formula; symmetry; system; functional; remark; cell volume per atom [Å³/atom]; lab value
Li5Cr4FeO10; R-3m, #166; -; PBE+U; -; 9.3; -
InGa5PSb5; Pmm2, #25; -; GGA-PBEsol; -; 27.9; -
K2MnPI; Ima2; -; GGA-PBE; not the ground state; 34.5; -
Ir2PtNiSi4; Pm, #6; -; GGA-PBEsol; -; 13.9; -
PdPtSi2; Pmn21; +2% biaxial strain in the (001) plane; GGA-PBE; -; 15.5; -
In2Ga3As5; I-4m2, #119; +1.5% strain applied along the [110] axis; GGA-PBEsol; -; 24.9; -
TaSbO5; I4mm, #107; -; CHGNet 0.3.0 (machine-learned potential); -; 19.0; -
AgLiCl2; R-3m, #166; -; MACE-MPA-0+D3(BJ) (machine-learned potential); -; 18.6; -
tin dioxide; P6_3mc, #186; +1.5% isotropic strain within the (0001) plane; CHGNet 0.3.0+D3(BJ) (machine-learned potential); -; 13.3; unstrained SnO2 (P42/mnm): volume = 11.91 Å³/atom (diffraction)
scandium niobate; Cmmm, #65; +2.4% isotropic strain within the (010) plane; MACE-MPA-0 (machine-learned potential); -; 12.8; -
Sr2In3As3; P4mm, #99; -; PET-OMat-S (machine-learned potential); -; 27.4; -
HfZrS4; P-3m1, #164; -; SevenNet-l3i5+D3(BJ) (machine-learned potential); -; 21.8; -
Si11C; Pm; +0.5% biaxial strain in the (001) plane; Tersoff (force field); -; 18.1; -
SbNbO4; Pna21; -; r²SCAN; -; 13.6; volume = 13.47 Å³/atom (diffraction)
3R-molybdenum disulfide; R3m, #160; at 4 GPa; optB88-vdW; -; 17.1; MoS2 (R3m) at ambient pressure: volume = 17.73 Å³/atom (diffraction)
LiAgCO3; P1, #1; P1 ordering, 50% unlike pairs; PBEsol+D3; doubtful: it relaxed to a cell whose proportions differ from the given one's by over 8%; 11.0; -